1. Ag3 Cu1 Ru2 (Amm2), -0.75% biaxial strain in the (001) plane: DFT-r2SCAN unit-cell parameter a 4.635 Å, cell length b 2.700 Å, cell length c 14.77 Å, calculated density 10.59 g/cm³, mean nearest-neighbour distance 2.696 Å, minimum first-shell coordination distance d_min of Ru 2.689 Å
2. Ag4 Ge1 S6 Si1 (P1), -2% uniaxial strain along [100]: DFT-r2SCAN unit-cell parameter a 6.398 Å, cell length b 6.650 Å, cell length c 7.053 Å, calculated density 4.665 g/cm³, mean nearest-neighbour distance 2.267 Å, minimum first-shell coordination distance d_min of S 2.076 Å
3. Al1 K1 Te2 (P42/m), +1.5% biaxial strain in the (001) plane: DFT-HSE06 unit-cell parameter a 8.030 Å, cell length c 6.341 Å, calculated density 2.610 g/cm³, mean nearest-neighbour distance 2.848 Å, minimum first-shell coordination distance d_min of K 3.524 Å, longest K bond length in the first coordination shell 4.317 Å
4. Co3 Ru4 W1 (Cmm2), at 1.5 GPa: DFT-PBEsol unit-cell parameter a 5.261 Å, cell length b 8.254 Å, cell length c 4.571 Å, calculated density 12.80 g/cm³, mean nearest-neighbour distance 2.533 Å, W-site bond length averaged over the 12 nearest neighbours 2.614 Å
5. Ba1 Ca2 N4 Sr1 Zn2 (Amm2): DFT-r2SCAN unit-cell parameter a 5.435 Å, cell length b 5.445 Å, cell length c 12.62 Å, calculated density 4.372 g/cm³, mean nearest-neighbour distance 2.076 Å
6. Ge10 Pb1 Sn5 (P3m1), +1% biaxial strain in the (0001) plane: DFT-r2SCAN unit-cell parameter a 4.301 Å, cell length c 28.07 Å, calculated density 5.639 g/cm³, mean nearest-neighbour distance 2.573 Å, minimum first-shell coordination distance d_min of Ge 2.445 Å, longest Ge bond length in the first coordination shell 2.756 Å
7. Cu5 In1 Zn4 (P4/mmm): DFT-r2SCAN unit-cell parameter a 3.018 Å, cell length c 14.57 Å, calculated density 8.683 g/cm³, mean nearest-neighbour distance 2.558 Å, minimum first-shell coordination distance d_min of In 2.786 Å, longest In bond length in the first coordination shell 3.147 Å
8. C6H7FO3 (P1): HSE06+D3 unit-cell parameter a 5.144 Å, cell length b 5.248 Å, cell length c 6.043 Å, calculated density 1.724 g/cm³, mean nearest-neighbour distance 1.164 Å, minimum first-shell coordination distance d_min of C 1.085 Å; vs experimental value: a = 5.172, b = 5.281, c = 6.082 Å (150 K, X-ray diffraction, on the paper's own axes)